At the r2SCAN meta-GGA level, Ba2CaNbS6 [C2/m] (at 2 GPa) shows an average volume per atom of 24.9 Å³ per atom.
According to DFT (PBEsol), Fe6 Ge6 Ni1 [Immm] has an average volume per atom of 12.8 Å³ per atom.
According to r2SCAN meta-GGA, Bi2 Ge1 Te4 [I-4m2] has an average volume per atom of 33.6 Å³ per atom. In experiments on Bi2 Ge1 Te4 (R-3m), the volume is 29.61 Å³/atom (diffraction).
At the DFT (PBEsol) level, Fe1 In1 [P6/mmm] (FM configuration) shows an average volume per atom of 17.4 Å³ per atom.
At the r2SCAN meta-GGA level, A15 Ta3Sn (under 4 GPa) shows an average volume per atom of 18.2 Å³ per atom. As measured, Ta3Sn (Pm-3n) at ambient pressure has a volume of 18.36 Å³/atom (diffraction).
According to Stillinger-Weber (force field), ordered Hg0.4Zn0.6Te [I-4m2] (+1.5% equibiaxial strain in (001)) has an average volume per atom of 30.8 Å³ per atom.
According to PET-MAD-S 1.6 (machine-learned potential), Sc3GeN2 [P63/mmc] (at 1.5 GPa) has an average volume per atom of 13.7 Å³ per atom.
At the r2SCAN meta-GGA level, Al5 Mn2 Sc1 [I4/mmm] shows an average volume per atom of 15.4 Å³ per atom.
According to EAM (force field), Pd1 Pt5 [C2/m] (under 2.5 GPa) has an average volume per atom of 14.8 Å³ per atom.
According to HSE06 hybrid DFT, Al2 Mg1 Pd5 [I4/mmm] has an average volume per atom of 14.8 Å³ per atom.
At the DFT (PBEsol) level, Ca2ZrPt7P3 [I-4m2] shows an average volume per atom of 16.9 Å³ per atom.
According to HSE06 hybrid DFT, CoCu6Al7 [P2/m] (+0.75% biaxial strain in the (001) plane) has an average volume per atom of 12.9 Å³ per atom.
According to PET-OMat-S (machine-learned potential), Co3 Ni7 [C2/m] has an average volume per atom of 10.8 Å³ per atom.
According to DFT (PBEsol), ordered Cd0.2Hg0.4Zn0.4Se [R3m] has an average volume per atom of 26.1 Å³ per atom.
At the HSE06 hybrid DFT level, C4 Hf1 O1 Zr7 [R3m] shows an average volume per atom of 15.5 Å³ per atom.
At the DFT (PBEsol) level, Ag6 O8 S1 Sn1 [I4_1/amd] (+2% equibiaxial strain in (110)) shows an average volume per atom of 14.3 Å³ per atom.
According to r2SCAN meta-GGA, Zr2Ta3Cr [R-3m] (-1.2% uniaxial strain along [1-100]) has an average volume per atom of 18.8 Å³ per atom.
According to r2SCAN meta-GGA, Mg4LaAl3 [P4/mmm] has an average volume per atom of 24.1 Å³ per atom.
At the DFT (PBEsol) level, Co6 Si5 Ti1 [Cmmm] (under 6 GPa) shows an average volume per atom of 10.5 Å³ per atom.
At the r2SCAN meta-GGA level, Al3 Ga1 Mn1 [Imma] (spins antiparallel between neighbouring (110) planes) shows an average volume per atom of 15.8 Å³ per atom.
According to r2SCAN meta-GGA, Rh2 Si2 U1 [I4/mmm] has an average volume per atom of 16.4 Å³ per atom. When Rh2 Si2 U1 (I4/mmm) is measured, the volume is 15.94 Å³/atom (diffraction).
At the HSE06 hybrid DFT level, C6 Ge3 Ta2 Ti1 [P3m1] shows an average volume per atom of 12.9 Å³ per atom.
At the PET-OMat-S (machine-learned potential) level, C2 Ta1 V2 [C2/c] shows an average volume per atom of 11.3 Å³ per atom.
At the MS-PBEl level, Cu2 Nb1 [Immm] shows an average volume per atom of 13.7 Å³ per atom.